HSE06 predicts that Mg2YSi2 (I4/mmm, No. 139) (remark: doubtful: it includes the strain energy of another functional's geometry) has an enthalpy of formation of -0.40 eV per atom.
PBEsol predicts that K2Li2SrP2 (R-3m, No. 166) has an enthalpy of formation of -0.62 eV per atom.
mBEEF gives HfTiZnCu (P4mm, No. 99) an enthalpy of formation of -0.16 eV per atom.
r²SCAN predicts that BaBi (P-62m, No. 189) has an enthalpy of formation of -1.09 eV per atom.
MS2 gives TlLaTe2 (R3m, No. 160) (remark: doubtful: it includes the strain energy of another functional's geometry) an enthalpy of formation of -1.11 eV per atom.
PET-MAD-S 1.6 (machine-learned potential) predicts that ScGa5N6 (P3m1, No. 156) has an enthalpy of formation of -0.85 eV per atom.
SevenNet-l3i5 (machine-learned potential) gives HfTa3CN3 (Amm2, No. 38) an enthalpy of formation of -1.10 eV per atom.
AM05 gives ZnSn5 (Cmmm, No. 65) an enthalpy of formation of 0.05 eV per atom.
r²SCAN gives OsGaAl (I4mm, No. 107) an enthalpy of formation of -0.45 eV per atom.
r2SCAN+rVV10 predicts that Hf3Ru2Fe (P4/mmm, No. 123) has an enthalpy of formation of -0.62 eV per atom.
r²SCAN predicts that B-Ta2O5 (C2/c) has an enthalpy of formation of -3.09 eV per atom. Experiment gives Ta2O5 (β, orthorhombic) a formation enthalpy of -2047.3 kJ/mol, or -3.0313 eV/atom.
r²SCAN predicts that CaZn4Se5 (I-4m2, No. 119) has an enthalpy of formation of -1.04 eV per atom.
LAK gives Sc4As3Te (Cmmm) (remark: doubtful: it includes the strain energy of another functional's geometry) an enthalpy of formation of -1.34 eV per atom.
PBEsol gives ordered ZrSi0.5Ge0.5O4 (I-4, No. 82) an enthalpy of formation of -2.95 eV per atom.
HSE06 gives CuHg2AlSe4 (I-4) (remark: doubtful: it includes the strain energy of another functional's geometry) an enthalpy of formation of -0.56 eV per atom.
HSE06 predicts that NaZn2AlSe3S (Cm) has an enthalpy of formation of -1.02 eV per atom.
PBEsol gives Sr2Zn3Al (Cm) an enthalpy of formation of -0.22 eV per atom.
rev-vdW-DF2 gives Mo2IrSi3 (P4/mmm, No. 123) an enthalpy of formation of -0.23 eV per atom.
HSE06 gives ordered Ga0.25Al0.75Sb0.75As0.25 (Pmm2, No. 25) an enthalpy of formation of -0.33 eV per atom.
r²SCAN predicts that YCuIn (P-62m, No. 189) has an enthalpy of formation of -0.52 eV per atom.
PET-OMat-S (machine-learned potential) predicts that V3Mo5 (Im-3m) has an enthalpy of formation of -0.11 eV per atom.
PBEsol gives LiCO3 (R-3c) an enthalpy of formation of -1.42 eV per atom.
SCAN predicts that Rh5CuAl4 (P4/mmm, No. 123) (remark: doubtful: it includes the strain energy of another functional's geometry) has an enthalpy of formation of -1.06 eV per atom.
LDA predicts that HfNiGe (P63mc) has an enthalpy of formation of -0.82 eV per atom.
RPA@r2SCAN gives TaSi2C3 (P3m1, No. 156) an enthalpy of formation of -0.04 eV per atom.
r2SCAN+SOC predicts that PtCu3 (C2/m) has an enthalpy of formation of -0.11 eV per atom. Experiment gives PtCu3 (Pm-3m) a formation enthalpy of -43.19 kJ/mol (powder, direct synthesis calorimetry).
optPBE-vdW gives AuInSn (Ima2) an enthalpy of formation of -0.10 eV per atom.
r²SCAN gives Hf5VPd4 (Cmmm) an enthalpy of formation of -0.49 eV per atom.
SCAN predicts that K2Mg3SnP4 (C222, No. 21) (remark: doubtful: it includes the strain energy of another functional's geometry) has an enthalpy of formation of -0.63 eV per atom.
HSE06 predicts that Ba4SeS3I4 (C2, No. 5) has an enthalpy of formation of -1.82 eV per atom.
PBEsol gives LaYH4 (P4/nmm, No. 129) (2 + 2 superlattice) an enthalpy of formation of -0.72 eV per atom.
MACE-MPA-0 (machine-learned potential) gives Nb3Mo (Cmcm, No. 63) an enthalpy of formation of -0.05 eV per atom.